DFT results

BaSrGa2 [P4/mmm]; PBEsol+D3(BJ); density of states N(E) averaged over approximately EF ± 0.2 eV 0.648 states/eV per atom; Fermi-surface average of vF 5.089 10⁵ m/s
scheelite-type PbWO4 [I41/a]; r2SCAN; atomic volume 15.1 Å3/atom [expt.: volume 14.81 Å³/atom (290 K, diffraction)]
Cu-Zn-Pd compound Cu₂ZnPd [Fm3̄m, cubic]; r2SCAN; volumetric mass density 9.616 g/cc; mean nearest-neighbour distance 2.559 Å; length of lattice vector a 5.910 Å; average distance from Zn to its 8 nearest neighbors 2.559 Å; average distance from Pd to its 8 nearest neighbors 2.559 Å
Zr₂PtS₂Se₄ [P3m1, trigonal]; rVV10; bulk elastic modulus 40 GPa